DFT results

| crystal | space group | system | theory | average volume per atom [Å³ per atom] | measured |
|---|---|---|---|---|---|
| CsK2Br3 | Immm, #71 | - | PBEsol | 39 | - |
| PtAg5 | Cmmm, #65 | - | SevenNet-l3i5 (machine-learned potential) | 18 | - |
| CuPt-ordered InGaAs2 | R3m, #160 | - | PBEsol | 25 | - |
| TaAgAl | Imma, #74 | - | PBEsol | 16 | - |
| V3Mo3Al2C4 | P-3m1 | - | r2SCAN+SOC | 12 | - |
| InFeF6 | P-1 | -0.5% uniaxial strain along [11-20] | PBEsol | 14 | - |
| TiIr | Pnma, #62 | - | PBEsol | 15 | TiIr (P4/mmm): volume 15.21 Å³/atom (diffraction) |
| AgAuAl2 | P4mm, #99 | - | HSE06 | 17 | - |
| Ra2Be4AsP3 | Amm2, #38 | - | HSE06 | 19 | - |
| Zr2As | I4/mmm | +2% uniaxial strain along [001] | HSE06 | 20 | - |
| gallium(III) oxide | Pbcn, #60 | [001] axis strained uniaxially by -1% | r2SCAN | 9 | unstrained Ga2O3 (C2/m): volume 10.44 Å³/atom (273 K, diffraction) |
| BaCaIr2N2 | P-4m2, #115 | - | MS-PBEl | 19 | - |
| TiVGaAl | Pmmm | - | r2SCAN | 15 | - |
| Ga3AlNP3 | Pmm2, #25 | - | SCAN+rVV10 | 18 | - |
| VNbCSn | P-6m2 | - | r2SCAN+SOC | 15 | - |
| MgLaCu2 | Fm-3m, #225 | (111) biaxial strain, ε = +1.2% | optB88-vdW | 20 | - |
| BN | Fmm2 | - | LDA | 9 | BN (F-43m): volume 5.91 Å³/atom (diffraction) |
| IrPtSi | F-43m, #216 | - | LDA | 15 | - |
| ScAlN2 | P4/mmm, #123 | (001) biaxial strain, ε = +3.6% | r2SCAN | 11 | - |
| BaLaAuS3 | Cmcm, #63 | - | HSE06 | 26 | - |
| Co4AsP3SeS3 | R3, #146 | - | PBE0-1/3 | 14 | - |
| Mg2Zn3SSe4 | R3m, #160 | (10-10) biaxial strain, ε = +1.6% | r2SCAN | 24 | - |
| FeRh3Al2 | P4/mmm, #123 | - | PBEsol | 13 | - |
| Ag2ScF5 | Immm, #71 | external pressure of 3 GPa | PBEsol | 14 | - |